PbTi3 (#194) was studied in EAM (force field), where its volume equals 22 Å³ per atom.

ZnCdTeSe (#25) was studied in GGA-PBEsol, where its volume equals 28 Å³ per atom.

Pt3S2Se4 (#12) was studied in PBE+D3(BJ), where its volume equals 19 Å³ per atom.

Ge2TeSe (#160) was studied in PET-OMat-S (machine-learned potential), where its volume equals 26 Å³ per atom.

In experiments on TiO2 (P42/mnm), the volume is 10.41 Å³/atom (diffraction). titanium(IV) oxide (TiO2) (#180) was studied in GGA-PBE, where its volume equals 20 Å³ per atom.

Si8GeC7 (#6) was studied in GGA-PBE, where its volume equals 12 Å³ per atom.

SnGe2SeTe2 (#156) was studied in PET-OMAD-S (machine-learned potential), where its volume equals 26 Å³ per atom.

Within GGA-PBE, TaGeSi (#153) is found to have a volume of 16 Å³ per atom.